{"formula": "ScCuS2", "sg": "C2/m, No. 12", "xc": "HSE06", "calculated least direct gap [eV]": 1.98, "calculated band gap with spin-orbit coupling [eV]": 1.97, "experimental value": "ScCuS2 (P3m1): smallest direct gap = 2.3 eV (optical absorption), band gap = 2.05 eV (powder, diffuse reflection spectroscopy)"}
{"formula": "BiLa2Sb4", "sg": "P-4m2, No. 115", "xc": "r2SCAN+rVV10", "resistivity times mean free path along worst axis [×10⁻¹⁶ Ω m²]": 127}
{"formula": "MoK2Br4Cl2", "sg": "C2/m, No. 12", "xc": "r2SCAN+U+rVV10", "mean Bader charge (K) [e]": 0.87, "mean Bader charge (Mo) [e]": 1.82, "mean Bader charge (Br) [e]": -0.59, "mean Bader charge (Cl) [e]": -0.62}
{"formula": "NiMgCaGe2", "sg": "I-4m2, No. 119", "xc": "r2SCAN", "absorption of a small sphere in water (400 to 700 nm) [μm²/μm³]": 17, "absorption of a small sphere in water (700 to 1350 nm) [μm²/μm³]": 9.7}
{"formula": "La2RhAu3Sn4", "sg": "P-4m2", "xc": "r2SCAN", "resistivity times mean free path along worst axis [×10⁻¹⁶ Ω m²]": 23.8}
{"formula": "SnPd2Ca", "sg": "Pmmn, No. 59", "xc": "r2SCAN", "permittivity at 633 nm (ε1)": -7.2, "permittivity at 633 nm (ε2)": 11}
{"formula": "Hf2Ru3Sn", "sg": "P4/mmm", "xc": "r2SCAN", "states at the Fermi level [per eV per atom]": 0.23}
{"formula": "AgMnTe4", "sg": "C2/m", "xc": "r2SCAN+rVV10", "electrons per atom (filled shells, Ag 4d)": 9.8, "band centre from the Fermi level (filled shells, Ag 4d) [eV]": -5.00, "electrons per atom (filled shells, Mn 3d)": 5.5, "band centre from the Fermi level (filled shells, Mn 3d) [eV]": -3.47, "electrons per atom (filled shells, Te 5s)": 1.9, "band centre from the Fermi level (filled shells, Te 5s) [eV]": -11.54}
{"formula": "La6AsTe3S2", "sg": "C2/m", "xc": "r2SCAN+rVV10", "mean Bader charge (La) [e]": 1.53, "mean Bader charge (As) [e]": -1.89, "mean Bader charge (Te) [e]": -1.36, "mean Bader charge (S) [e]": -1.61}
{"formula": "C8H4N16O2", "sg": "P21/c, No. 14", "xc": "r2SCAN+rVV10 shifted to the HSE06 gap", "refractive index at 589 nm (at 18° from c)": 1.93, "refractive index at 589 nm (along b)": 1.93, "refractive index at 589 nm (at 19° from a)": 2.08}
{"formula": "Au4Pd4Ta", "sg": "I4/mmm, No. 139", "xc": "r2SCAN", "states at Fermi level with spin-orbit coupling [per eV per atom]": 0.31}
{"formula": "MnSb3P6O24", "sg": "P1, No. 1", "xc": "r2SCAN+U", "elastic constant (C45) [GPa]": -5.8, "elastic constant (C46) [GPa]": -6.3, "elastic constant (C56) [GPa]": -6.1}
{"formula": "AuSnP2", "sg": "C2/m", "xc": "r2SCAN", "states at the Fermi level per eV per atom of its element (Au 5d)": 0.098, "states at the Fermi level per eV per atom of its element (Sn 5s)": 0.072, "states at the Fermi level per eV per atom of its element (Sn 5p)": 0.47, "states at the Fermi level per eV per atom of its element (P 3p)": 0.096}
{"formula": "AgCaAs", "sg": "P21/m, No. 11", "xc": "HSE06", "calculated band gap [eV]": 0.10}
{"formula": "Pb2AgCl5", "sg": "C2/c, No. 15", "xc": "r2SCAN+rVV10", "energy above hull [meV/atom]": 6, "cohesive energy [eV/atom]": 3.25, "density [g/cm³]": 5.79, "formation energy with spin-orbit coupling [eV/atom]": -1.178}
{"formula": "In4PtPdY2", "sg": "Amm2, No. 38", "xc": "r2SCAN", "field gradient Vzz (Pd) [×10²¹ V/m²]": 3.33, "field gradient's asymmetry (Pd)": 0.33, "quadrupole coupling size (Pd) [MHz]": 53.2, "highest NQR line (Pd) [MHz]": 15.6}
{"formula": "ThTeS", "sg": "Pnma, No. 62", "xc": "r2SCAN+rVV10", "nearest neighbours (Th–S) [Å]": 2.85, "nearest neighbours (Th–Te) [Å]": 3.27}
{"formula": "LiNiGeO4", "sg": "Imma", "xc": "r2SCAN+U", "mean electron mass [m_e]": 2.20}
{"formula": "TaRu2", "sg": "Cmmm", "xc": "r2SCAN", "mean interband ε2 from 800 to 2500 nm": 39}
{"formula": "Al8Au4SrSi", "sg": "P4mm, No. 99", "xc": "r2SCAN", "resistivity times mean free path along worst axis [×10⁻¹⁶ Ω m²]": 48.8}
{"formula": "GaZn2Ni3", "sg": "P-3m1, No. 164", "xc": "r2SCAN", "energy of formation [eV/atom]": -0.30}
{"formula": "Co3SrSi2", "sg": "P6/mmm, No. 191", "xc": "r2SCAN", "volume [Å³/atom]": 14.3}
{"formula": "InAg4Mg3", "sg": "P4/mmm, No. 123", "xc": "r2SCAN", "interband ε2 (0.5 eV)": 41, "interband ε2 (0.75 eV)": 25, "interband ε2 (1 eV)": 9.1, "interband ε2 (1.25 eV)": 6.1, "interband ε2 (1.5 eV)": 7.8, "interband ε2 (2 eV)": 27}
{"formula": "In3Te2", "sg": "R-3m, No. 166", "xc": "r2SCAN+rVV10", "nearest neighbours (In–Te) [Å]": 3.04}